Ga4SiO8 in C2/m (+1.5% biaxial strain in the (001) plane) was studied in hybrid DFT (HSE06), where its calculated band gap equals 4.38 eV. tetragonal TiPtAu in No. 129 was studied in PET-MAD-S 1.6 (machine-learned potential), where its E_form equals -0.76 eV per atom. Within DFT (PBEsol), Cs2SrSn2S4 in C2/m is found to have a harmonic average of the effective mass of holes over crystal directions of 0.593 m0, a modulus of rigidity (Hill average) of 10.19 GPa, an E_Hill of 26.78 GPa, a maximum zone-centre vibrational frequency of the computational cell of 291.1 1/cm, a Voigt-Reuss-Hill Poisson ratio ν_VRH of 0.314 and a longitudinal sound speed in the polycrystalline material of 2.968 km s⁻¹. Within DFT (r2SCAN), SC16 GaAs (remark: without LO-TO splitting) is found to have a maximum zone-center phonon frequency (no LO-TO splitting) of 253 1/cm. Experiment gives GaAs (F-43m) a highest zone-centre phonon of 269 cm⁻¹ (far-infrared ellipsometry). rock-salt CaO in No. 225 (biaxial ε∥ = -2%, (111) plane) was studied in DFT (r2SCAN), where its energy relative to the unstrained structure equals 9.432 meV/atom and its avg. in-plane stress (+ = tension) equals -5.307 GPa. Within optB86b-vdW, Bi2Te5 in C2/m (remark: doubtful: it includes the strain energy of another functional's geometry) is found to have an E_form of -0.01 eV per atom. tetragonal NiCu in No. 141 was studied in PBEsol+SOC, where its density of electronic states g(E) within roughly 0.2 eV on either side of the Fermi level equals 1.369 states/eV per atom. rhombohedral HgAlAsSe in No. 160 was studied in DFT (r2SCAN), where its cell volume per atom equals 25.7 Å³ per atom.